DFT results

Ce2At3Br3 (space group #174)
functional: r²SCAN+rVV10
net magnetic moment: 0.00 μB/atom

MnNi5Se (space group P4/mmm)
functional: r²SCAN
net magnetic moment: 0.00 μB/atom

Cs2SrPuO4 (space group #10)
functional: r²SCAN+U
net magnetic moment: 0.00 μB/atom

CrAlSi (space group #8)
functional: r²SCAN
net magnetic moment: 0.00 μB/atom

NiPd6Au5 (space group #71)
functional: r²SCAN
net magnetic moment: 0.15 μB/atom

CrFe2Rh5 (space group #55)
functional: r²SCAN
net magnetic moment: 0.69 μB/atom

Ca2Co2As2N (space group #12)
functional: r²SCAN
net magnetic moment: 0.00 μB/atom

NbCoRu2 (space group #123)
functional: r²SCAN
net magnetic moment: 0.00 μB/atom

Cu2(SO4)3 (space group #148)
functional: r²SCAN
net magnetic moment: 0.24 μB/atom

EuV2O6(IO3) (space group Pbcm)
functional: r²SCAN
net magnetic moment: 0.46 μB/atom

Ni8Ir2Ga (space group C2/m)
functional: r²SCAN
net magnetic moment: 0.50 μB/atom

Rb2UBr4Cl2 (space group C2/m)
functional: r²SCAN+U
net magnetic moment: 0.22 μB/atom

K3InNp2O9 (space group #164)
functional: r²SCAN
net magnetic moment: 0.00 μB/atom

CsBaUCl6 (space group P-31c)
functional: r²SCAN+U
net magnetic moment: 0.33 μB/atom

cubic EuTiO3
functional: r²SCAN
net magnetic moment: 0.00 μB/atom
measured: EuTiO3 (perovskite, slightly tetragonal at low temperature, I4/mcm): saturation moment per atom = 1.346 μB (powder, SQUID magnetometry)

Ta3V3Pt2 (space group #155)
functional: r²SCAN
net magnetic moment: 0.09 μB/atom